With DFT-PBEsol, we obtain for rhombohedral In3AlAsSb3 (R3m) a ΔE_f of -0.10 eV atom⁻¹. Calculations on rhombohedral Zn3Cd2Mg2O7 (R3m) with DFT-PBEsol (remark: doubtful: it includes the strain energy of another functional's geometry) yield a ΔE_f of -1.62 eV atom⁻¹. With DFT-PBE, we obtain for monoclinic CrCdTe2 (Cm) (remark: not the ground state) a ΔE_f of -0.25 eV atom⁻¹. Calculations on Zn6SSe2Te3 (P3m1) with DFT-PBEsol yield a ΔE_f of -0.51 eV atom⁻¹. With WC, we obtain for tetragonal InS (indium(II) sulfide) (I4/mcm) (remark: doubtful: it includes the strain energy of another functional's geometry) a ΔE_f of -0.44 eV atom⁻¹. Experimentally, InS (Pnnm) has a formation enthalpy of -138.1 kJ/mol (298.15 K). With DFT-PBEsol, we obtain for trigonal Zn5CdSe6 (P3m1) a ΔE_f of -0.63 eV atom⁻¹. Calculations on trigonal GaB2N3 (P3m1) with DFT (LDA) (remark: doubtful: it includes the strain energy of another functional's geometry) yield a ΔE_f of -0.95 eV atom⁻¹. Calculations on tetragonal CuGaCsAs2 (P-4m2) with MS2 (remark: doubtful: it includes the strain energy of another functional's geometry) yield a ΔE_f of -0.18 eV atom⁻¹. Calculations on monoclinic Ta5Hf2N7 (C2/m) with r²SCAN+SOC (remark: doubtful: it includes the strain energy of another functional's geometry) yield a ΔE_f of -1.23 eV atom⁻¹. With DFT (LDA), we obtain for TiPtSe4 (P2/m) (remark: doubtful: it includes the strain energy of another functional's geometry) a ΔE_f of -0.68 eV atom⁻¹. Calculations on orthorhombic AgInS2 (AIS) (Aem2) with DFT-PBEsol yield a ΔE_f of -0.39 eV atom⁻¹. With DFT-r2SCAN, we obtain for rhombohedral Zr3HfC3N (R3m) a ΔE_f of -1.37 eV atom⁻¹. Calculations on orthorhombic MoWO6 (Cmm2) (started as Cmm2 (form 1)) with DFT-PBE yield a ΔE_f of -2.05 eV atom⁻¹. With MACE-MPA-0 (machine-learned potential), we obtain for monoclinic ScNbO4 (scandium orthoniobate) (P21) a ΔE_f of -3.14 eV atom⁻¹. With DFT-PBEsol, we obtain for monoclinic Ta5O12 (C2) (remark: doubtful: it includes the strain energy of another functional's geometry) a ΔE_f of -2.67 eV atom⁻¹. Calculations on cubic HGaO2 (P213) with DFT-r2SCAN (remark: doubtful: it includes the strain energy of another functional's geometry) yield a ΔE_f of -1.62 eV atom⁻¹. Measurements on HGaO2 (Pnma) find a formation enthalpy of -705.1 kJ/mol (powder, from solubility measurements and heat-capacity entropy).